Experiment gives undoped ZrSe2 (1T, P-3m1) a band gap of 1.2 eV. A Hf atom occupying a Zr lattice site (Hf_Zr) in orthorhombic ZrSe2 (zirconium diselenide) (Pca21) (on 1 of 8 sublattice sites) was studied in PBEsol0, where its computed maximum gap around the Fermi energy equals 1.787 eV and its computed HOMO-LUMO gap equals 1.787 eV.
Within DFT-PBE, hexagonal Sc2SeTe2 (P-6m2) is found to have a V/N of 31 A^3/atom.
An Y atom occupying an Al lattice site (Y_Al) in rhombohedral In2AlScO6 (R3) (on 1 of 4 sublattice sites) was studied in DFT-PBE (remark: doubtful: it includes the strain energy of another functional's geometry), where its substitutional energy equals -1.3 eV.
A freestanding sheet of SnGeS2Te2 was studied in DFT-r2SCAN, where its D(E) averaged from about 0.4 eV below to about 0.4 eV above EF equals 0.271 states/eV per atom.
Within optB88-vdW, a neutral vacant W site (Va_W) in monoclinic tungsten diphosphide (36-atom supercell, P-rich conditions) (remark: doubtful: it includes the strain energy of another functional's geometry) is found to have a formation energy of 1.2 eV.
Ac4O4BrCl3 (I4mm) was studied in DFT-r2SCAN, where its density ρ equals 7.264 g/cm3, its mean nearest-neighbor separation equals 2.755 Å, its lattice parameter a equals 6.041 Å, its unit-cell edge length c equals 14.51 Å, its mean Cl–neighbor distance (13 nearest neighbors) equals 3.430 Å and its mean Br–neighbor distance (13 nearest neighbors) equals 3.446 Å.
Within vdW-DF-C09, the (100) monoclinic CuNi surface (C2/m) (12.1 Å thick) is found to have a D(E) averaged from about 0.2 eV below to about 0.2 eV above EF of 1.133 states/eV per atom, a DOS spin polarization near EF of -50.53 % and a largest local magnetic moment (spin contribution) of 0.345 Bohr magnetons.
Within DFT-PBEsol, MgZn3O4 (Pm-3m) is found to have a lattice parameter a of 4.254 Å.
When HfO2 (phase not stated) is measured, the electron affinity is 2.7 eV. Within DFT-HSE06, the (001) m-hafnia surface (7.9 Å thick) (remark: doubtful: a label or description may not fit the structure that was computed) is found to have a conduction band minimum below the vacuum level of 2.4 eV.
orthorhombic Al2In4B2Sb3As5 (Amm2) was studied in DFT-PBEsol (remark: doubtful: it includes the strain energy of another functional's geometry), where its energy of mixing ΔE_mix (reference states: In2AlBSb4 and In2AlBAs4, both in space group Pmm2) equals 1.829 meV/atom.
Within DFT-PBE, the (010) monoclinic TiZrSiGe surface (P21/m) (7.4 Å thick) is found to have a D(E) averaged from about 0.2 eV below to about 0.2 eV above EF of 0.637 states/eV per atom.
When bulk KBiS2 (alloy, Fm-3m) is measured, the band gap is 1.23 eV (diffuse reflectance). Within HSE06@PBE, a (11-20)-oriented surface of rhombohedral KBiS2 (potassium bismuth sulfide) (R-3m) (4.2 Å thick) is found to have a computed direct gap Eg,dir of 3.167 eV.